trigonal InMnVF₆ (space group P312, No. 149), (112̄0) surface plane, 5.5 Å thin film
functional: r2SCAN
γ_surf: 0.20 J/m²

tetragonal FePb₂ (space group I4/mcm, No. 140)
functional: mBEEF
electronic DOS in a window of about ±0.4 eV centered on the Fermi energy: 0.577 states/eV per atom
spin polarisation near the Fermi level: -34.11 %
maximum atom-resolved spin moment: 2.978 μ_B

tetragonal Hf₂Au₃ (space group P4/nmm, No. 129), (100) surface plane, 5.3 Å thin film
functional: HSE06
electronic DOS in a window of about ±0.2 eV centered on the Fermi energy: 0.495 states/eV per atom

cubic Mn₂CoGa (space group F4̄3m, No. 216), Mg substitutional on Ga (Mg_Ga), site fraction 1/8
functional: PBEsol
remark: doubtful
substitution energy E_sub: 1.59 eV

hexagonal Zr₅Si₃N (space group P6₃/mcm, No. 193), Mo substitutional on Zr (Mo_Zr) (8-fold site), site fraction 1/20
functional: r2SCAN
substitution energy E_sub: 0.29 eV

orthorhombic Mg₂CdZnO₄ (space group Cmmm, No. 65)
functional: MACE-MPA-0 (machine-learned potential)
polycrystalline transverse sound velocity: 3.505 km/s
Debye temperature from elastic constants: 525.8 K

CdBr2 (space group P63mc), sheet, 2 layers
functional: LDA
electron band mass: 0.28 m₀

CaHgO2 (space group P63/mmc), (11-20) surface, 3.6 Å film
functional: HSE06
electron affinity (EA): 2.24 eV

tetragonal WMoAl₂ (space group P4mm, No. 99), neutral W vacancy (V_W), 32-atom host supercell
functional: LDA
electronic DOS in a window of about ±0.4 eV centered on the Fermi energy: 0.525 states/eV per atom

double perovskite Ca₂ScSbO₆, (010) surface plane, 11.3 Å thin film
functional: r2SCAN
ionization energy: 6.41 eV

tetragonal LaAg₂Sn₂ (space group I4/mmm, No. 139), (100) surface plane, 9.0 Å thin film
functional: TM
remark: doubtful
electronic DOS in a window of about ±0.2 eV centered on the Fermi energy: 0.615 states/eV per atom

tetragonal MoOBr₄ (space group I4, No. 79), N substitutional on O (N_O), site fraction 1/5
functional: PBEsol+DMFT
highest long-lived on-site d-electron moment in the paramagnetic (PM) phase: 0.066 μ_B
largest unscreened (instantaneous) d-shell local moment: 1.702 μ_B

ε-InSe, 2D sheet, 2-layer stack
functional: r2SCAN+D3(BJ)
calculated min. direct gap: 1.525 eV
experiment: InSe (P-6m2): optical gap = 1.9 eV (film, 2 layers, 300 K, photoluminescence)

tetragonal Nb₂Ni₂GeSi (space group P4mm, No. 99), neutral Si on the Ge site (Si_Ge), 24-atom supercell, referenced to the pure elements
functional: SevenNet-0 (machine-learned potential)
formation energy: -0.70 eV

tetragonal YMoO₄ (space group I4₁/amd, No. 141)
functional: r2SCAN+rVV10
total magnetic moment per atom: 0.17 μ_B/atom

tetragonal CaSc₂In₃ (space group P4/mmm, No. 123), (110) surface plane, 10.1 Å thin film
functional: PBEsol
γ_surf: 0.90 J/m²